DFT results

PBEsol predicts that SrSe2 in I4/mcm, No. 140 has a calculated density of 5.082 g/cc, an average nearest-neighbour interatomic distance of 2.669 Å, an a of 6.351 Å, a unit cell dimension c of 7.958 Å and an average Se-site bond length (first coordination sphere) of 2.416 Å. PBEsol gives Ga2Al5As7 in C2, No. 5 (C2 ordered phase, 43% dissimilar pairs) a calculated density of 4.122 g/cc, an average nearest-neighbour interatomic distance of 2.460 Å, an a of 12.72 Å, a cell parameter along the b axis of 5.687 Å, a unit cell dimension c of 8.989 Å and a β angle of the conventional unit cell of 98.12 degrees. PBE predicts that WRe in Cmmm has a calculated density of 19.75 g/cc, an average nearest-neighbour interatomic distance of 2.715 Å, an a of 3.142 Å, a cell parameter along the b axis of 4.472 Å, a unit cell dimension c of 4.430 Å and a mean distance d_avg of the 8 nearest atoms from the Re site of 2.724 Å. r2SCAN gives Sr2PbSnO6 in I4/m, No. 87 a calculated density of 7.050 g/cc, an average nearest-neighbour interatomic distance of 2.177 Å, an a of 5.769 Å, a unit cell dimension c of 8.452 Å and a mean distance d_avg of the 6 nearest atoms from the Pb site of 2.157 Å. PBEsol gives BaFe2Se4 in P6_322, No. 182 a calculated density of 4.725 g/cc, an average nearest-neighbour interatomic distance of 2.453 Å, an a of 6.302 Å, a unit cell dimension c of 11.54 Å and a mean distance d_avg of the 2 nearest atoms from the Se site of 2.292 Å. PBE predicts that PbGeBr4 in C2/m, No. 12 has a calculated density of 5.300 g/cc, an average nearest-neighbour interatomic distance of 3.033 Å, an a of 8.854 Å, a cell parameter along the b axis of 5.174 Å, a unit cell dimension c of 8.736 Å and a β angle of the conventional unit cell of 110.2 degrees. PBEsol gives Hf2TiP2O in I4/mmm a calculated density of 8.666 g/cc, an average nearest-neighbour interatomic distance of 2.277 Å, an a of 3.566 Å, a unit cell dimension c of 14.55 Å and a mean distance d_avg of the 6 nearest atoms from the P site of 2.565 Å. rev-vdW-DF2 predicts that MgSnS2 in P4mm, No. 99 has a calculated density of 3.521 g/cc, an average nearest-neighbour interatomic distance of 2.552 Å, an a of 4.908 Å, a unit cell dimension c of 4.055 Å and a mean distance d_avg of the 4 nearest atoms from the S site of 2.634 Å. r2SCAN predicts that half-Heusler ZrCoBi (+1.5% (110) biaxial strain) has a calculated density of 9.902 g/cc, an average nearest-neighbour interatomic distance of 2.671 Å, a distance from bismuth to the closest atom in its first coordination shell of 2.682 Å, a longest center-to-vertex distance in the Bi coordination polyhedron of 2.708 Å and a (110) out-of-plane strain of -1.169 %. r2SCAN predicts that MoAs in I41md has a calculated density of 8.748 g/cc, an average nearest-neighbour interatomic distance of 2.551 Å, an a of 3.345 Å, a unit cell dimension c of 11.59 Å and a mean distance d_avg of the 6 nearest atoms from the Mo site of 2.555 Å. r2SCAN predicts that Y3InAlN5 in Cm, No. 8 has a calculated density of 5.717 g/cc, an average nearest-neighbour interatomic distance of 2.105 Å, an a of 11.84 Å, a cell parameter along the b axis of 3.503 Å, a unit cell dimension c of 8.396 Å and a β angle of the conventional unit cell of 127.0 degrees. r2SCAN predicts that β-pyrochlore CsOs2O6 (-3% (001) biaxial strain) has a calculated density of 7.941 g/cc, an average nearest-neighbour interatomic distance of 2.027 Å, a distance from osmium to the closest atom in its first coordination shell of 1.886 Å, a longest center-to-vertex distance in the Os coordination polyhedron of 1.909 Å and a (001) out-of-plane strain of 2.367 %. PBE predicts that Cu2GeO2 in C2/c, No. 15 has a calculated density of 5.760 g/cc, an average nearest-neighbour interatomic distance of 1.913 Å, an a of 7.744 Å, a cell parameter along the b axis of 8.127 Å, a unit cell dimension c of 5.550 Å and a β angle of the conventional unit cell of 130.1 degrees. PBEsol predicts that InLaNb2O7 in I-4m2, No. 119 has a calculated density of 5.256 g/cc, an average nearest-neighbour interatomic distance of 2.055 Å, an a of 3.885 Å, a unit cell dimension c of 23.09 Å and a mean distance d_avg of the 4 nearest atoms from the In site of 2.616 Å. PBE gives ordered PbS0.75Se0.25 in Pmmm, No. 47 a calculated density of 7.514 g/cc and an average nearest-neighbour interatomic distance of 3.006 Å. r2SCAN gives Mg2SO in P4/mmm, No. 123 a calculated density of 2.918 g/cc, an average nearest-neighbour interatomic distance of 2.376 Å, an a of 3.403 Å, a unit cell dimension c of 4.752 Å and a mean distance d_avg of the 6 nearest atoms from the Mg site of 2.396 Å. PBE predicts that GaAlO3 in Cm, No. 8 has a calculated density of 4.658 g/cc, an average nearest-neighbour interatomic distance of 1.843 Å, an a of 12.19 Å, a cell parameter along the b axis of 3.011 Å, a unit cell dimension c of 5.793 Å and a β angle of the conventional unit cell of 103.9 degrees. PBEsol gives Ru3Rh in Pm-3m (+3% biaxial strain in the (110) plane) a calculated density of 12.05 g/cc, an average nearest-neighbour interatomic distance of 2.626 Å, a distance from ruthenium to the closest atom in its first coordination shell of 2.626 Å, a longest center-to-vertex distance in the Ru coordination polyhedron of 2.745 Å and a (110) out-of-plane strain of -1.459 %. PBEsol predicts that MnFeNi2 in Pmmm, No. 47 has a calculated density of 8.746 g/cc, an average nearest-neighbour interatomic distance of 2.458 Å, an a of 2.478 Å, a cell parameter along the b axis of 3.533 Å, a unit cell dimension c of 4.949 Å and a mean distance d_avg of the 12 nearest atoms from the Ni site of 2.484 Å. PBEsol predicts that BaSrFeBiO6 in F-43m, No. 216 (+2.4% (001) biaxial strain) (remark: not the ground state) has a calculated density of 6.856 g/cc, an average nearest-neighbour interatomic distance of 2.122 Å, a distance from oxygen to the closest atom in its first coordination shell of 1.832 Å, a longest center-to-vertex distance in the O coordination polyhedron of 1.922 Å and a (001) out-of-plane strain of -1.294 %. PBE predicts that Ti3Pt3GeSi2 in P-6 has a calculated density of 10.32 g/cc, an average nearest-neighbour interatomic distance of 2.520 Å, an a of 6.500 Å, a unit cell dimension c of 3.770 Å and a mean distance d_avg of the 12 nearest atoms from the Pt site of 2.791 Å. r2SCAN gives Sr2SnRuO6 in I4/m, No. 87 a calculated density of 6.341 g/cc, an average nearest-neighbour interatomic distance of 2.116 Å, an a of 5.646 Å, a unit cell dimension c of 8.067 Å and a mean distance d_avg of the 6 nearest atoms from the Sn site of 2.057 Å. PBEsol predicts that Hg2Cd2S3Se in P3m1, No. 156 has a calculated density of 6.394 g/cc, an average nearest-neighbour interatomic distance of 2.552 Å, an a of 4.189 Å, a unit cell dimension c of 13.69 Å and a mean distance d_avg of the 4 nearest atoms from the Cd site of 2.554 Å. PBE predicts that LiMn2S4 in Fd-3m (-1.5% uniaxial strain along [110]) has a calculated density of 3.423 g/cc, an average nearest-neighbour interatomic distance of 2.338 Å, a distance from sulfur to the closest atom in its first coordination shell of 2.335 Å, a longest center-to-vertex distance in the S coordination polyhedron of 2.350 Å and a mean strain normal to the load axis of 0.456 %. r2SCAN predicts that HgSnSeTe in Ima2 has a calculated density of 7.335 g/cc, an average nearest-neighbour interatomic distance of 2.846 Å, an a of 7.208 Å, a cell parameter along the b axis of 7.768 Å, a unit cell dimension c of 8.505 Å and a mean distance d_avg of the 4 nearest atoms from the Hg site of 2.838 Å. PBEsol gives cubic germanium(II) sulfide in Fm-3m, No. 225 a calculated density of 4.590 g/cc, an average nearest-neighbour interatomic distance of 2.665 Å, an a of 5.331 Å and a mean distance d_avg of the 6 nearest atoms from the S site of 2.665 Å. Measurements on GeS (amorphous) find a density of 3.31 g/cm³ (red-brown form, specific gravity). PBEsol predicts that Nb2WTiO8 in Pmmm, No. 47 has a calculated density of 6.720 g/cc, an average nearest-neighbour interatomic distance of 1.995 Å, an a of 2.874 Å, a cell parameter along the b axis of 6.797 Å, a unit cell dimension c of 6.899 Å and a mean distance d_avg of the 6 nearest atoms from the Ti site of 2.010 Å. PBE+D3(BJ) gives SnZrSe4 in P-3m1 a calculated density of 5.817 g/cc, an average nearest-neighbour interatomic distance of 2.706 Å, an a of 3.788 Å, a unit cell dimension c of 24.16 Å and a mean distance d_avg of the 6 nearest atoms from the Zr site of 2.696 Å. r2SCAN predicts that Pb2Ge2SeTe3 in Pmmm, No. 47 has a calculated density of 7.110 g/cc, an average nearest-neighbour interatomic distance of 3.061 Å, an a of 4.366 Å, a cell parameter along the b axis of 6.252 Å, a unit cell dimension c of 8.739 Å and a mean distance d_avg of the 6 nearest atoms from the Ge site of 3.101 Å. PBEsol predicts that CrNbSe4 in Cmmm, No. 65 has a calculated density of 5.972 g/cc, an average nearest-neighbour interatomic distance of 2.457 Å, an a of 8.464 Å, a cell parameter along the b axis of 8.607 Å, a unit cell dimension c of 3.518 Å and a mean distance d_avg of the 3 nearest atoms from the Se site of 2.492 Å. PBEsol predicts that CuSn3 in C2/m, No. 12 has a calculated density of 7.712 g/cc, an average nearest-neighbour interatomic distance of 2.780 Å, an a of 6.749 Å, a cell parameter along the b axis of 3.247 Å, a unit cell dimension c of 8.336 Å and a β angle of the conventional unit cell of 98.32 degrees. PBEsol predicts that cubic caesium tin bromide has a calculated density of 4.218 g/cc, an average nearest-neighbour interatomic distance of 3.131 Å, an a of 5.783 Å and a mean distance d_avg of the 2 nearest atoms from the Br site of 2.892 Å. In experiments on it, a = 5.802 Å (powder X-ray diffraction).